Calculated properties

* B11 TiAg [P4/nmm]: RPBE (remark: doubtful: it includes the strain energy of another functional's geometry) energy of formation -0.01 eV per atom [measured: formation enthalpy -3.199 kJ/mol (powder, direct synthesis calorimetry)]
* AlMoB MAB phase [Cmcm], Ga atom occupying an Al lattice site, sublattice concentration 1/10: PBEsol substitution energy 0.33 eV
* SnBeP2, (110) surface slab, ca. 10 Å thick, in the ordered crystal's own setting: LDA ionization potential 5.30 eV
* Ge2Si [C2/m], neutral Si monovacancy (next to 2 Ge and 2 Si), 36-atom simulation cell, Si-rich chemical potentials: PBE defect formation energy 2.32 eV
* HgCdS2 [R3m], (11-20) facet, slab thickness = 6.3 Å: PBEsol electron affinity 4.57 eV
* Ta2Sc5LuO14 [C2]: r²SCAN (remark: doubtful) mean electron mass 2.23 electron masses
* SnGeS4 [I4_1/a], isolated sheet, 1-layer-thick film: PBE+D3(BJ) ionization potential 5.75 eV
* A15 Mo3Si [Pm-3n]: LDA (remark: doubtful: it includes the strain energy of another functional's geometry) energy of formation -0.30 eV per atom [measured: formation enthalpy -0.324 eV per atom (give or take 0.016, at 298 K, by combustion calorimetry)]
* AgCuHgI4 [P222], Ga substituting for Hg, 1 in 4: HSE06 calculated widest gap near the Fermi level 0.952 eV, calculated gap between filled and empty levels 0.250 eV, net spin moment of the cell 1 μB, largest spin moment on one atom 0.230 μB
* alpha-quartz GeO2 [P3121]: HSE06 calculated band gap 5.09 eV [measured: band gap 6.6 eV (hexagonal, quartz type)]
* SnGeO4 [Cmmm]: PBE calculated band gap 1.02 eV
* α-quartz silica, (0001) facet, slab thickness = 5.5 Å: SevenNet-l3i5+D3(BJ) (machine-learned potential) surface energy 2.43 J/m² [measured: SiO2 (quartz, P3121): mean surface energy 0.78 J/m² (powder)]
* delafossite CoPdO2 [R-3m]: PBE volume 10.5 Å³ per atom
* zinc-blende aluminum arsenide [F-43m]: PBEsol static permittivity 11.5 [measured: static permittivity 10.06 (300 K, derived from the measured refractive index)]
* zinc-blende niobium nitride, (110) facet, slab thickness = 11.8 Å: PBE density of states within about 0.2 eV of the Fermi level 0.539 states/eV per atom
* Ag2GaAlO4 [P-3m1]: SevenNet-l3i5 (machine-learned potential) volume 12.0 Å³ per atom
* germanium nitride (Ge3N4) [I-43d], neutral N monovacancy, supercell of 28 atoms: PBEsol+D3(BJ) calculated widest gap near the Fermi level 0.889 eV, calculated gap between filled and empty levels 0.000 eV
* fluorite-type cobalt disilicide [Fm-3m], neutral Si antisite on the Co site, 24-atom simulation cell, Si-rich chemical potentials: MACE-MPA-0 (machine-learned potential) defect formation energy 1.46 eV
* PtSSe [P3m1], Al atom occupying a Pt lattice site (next to 6 Se), sublattice concentration 1/8: SevenNet-l3i5+D3(BJ) (machine-learned potential) substitution energy -1.17 eV
* CuC2N2S2 [P-1], neutral Cu vacancy, 28-atom cell, from the pure elements: LDA defect formation energy 2.48 eV
* niobium phosphide (NbP) [I4_1md], neutral H interstitial defect, supercell of 36 atoms: r²SCAN largest shift of a host atom 0.037 Å
* Pb2TeS [P4/mmm]: PBE shear modulus (Hill average) 25.37 GPa, Young's modulus (Hill average) 63.81 GPa, energy of mixing from PbS and PbTe in the Fm-3m structure 83.52 meV/atom, Poisson's ratio (Hill average) 0.258, longitudinal speed of sound in a polycrystal 3.212 km/s, transverse speed of sound in a polycrystal 1.835 km/s
* MgCdZn2O4 [Cm], (010) surface, 8.3 Å film: PBE+D3(BJ) (remark: doubtful: it includes the strain energy of another functional's geometry) surface energy 1.17 J/m²
* Ga4PAs3 [R3m], under -0.5% of biaxial strain in the (0001) plane ({111} on the underlying cubic axes): PBE lattice constant a 4.001 Å, lattice constant c 39.46 Å
* ZnCdTeSe [Pmm2]: PBEsol volume 28.5 Å³ per atom
* In2TeSe, sheet: PBE (remark: doubtful) ionization potential 5.56 eV
* Mo3S4Te2, neutral Mo monovacancy (next to 3 S and 3 Te) in a sheet, supercell of 27 atoms: PBEsol height between the outermost atoms 3.654 Å, mean outward shift of the defect site's first shell of neighbours -0.043 Å, largest shift of a host atom 0.367 Å
* SnSi5C6 [P3m1], Ga atom occupying a Si lattice site (site 1 of 5), sublattice concentration 1/15: PBE+D3(BJ) calculated widest gap near the Fermi level 1.169 eV, calculated gap between filled and empty levels 0.000 eV
* alpha-alane (aluminum hydride), (11-20) facet, slab thickness = 4.5 Å: PBE distance between the film's outermost nuclei 4.538 Å, shortest distance between two atoms 1.589 Å
* In2FeO4 [Fd-3m]: PBEsol energy of formation -1.36 eV per atom
* CoMnS2 [P-3m1], (10-10) facet, slab thickness = 8.5 Å: PBE (remark: doubtful: it includes the strain energy of another functional's geometry) surface energy 0.55 J/m²
* NbWSe4 [Cm], sheet, 1 layer: PBE+D3(BJ) density of states within about 0.2 eV of the Fermi level 0.590 states/eV per atom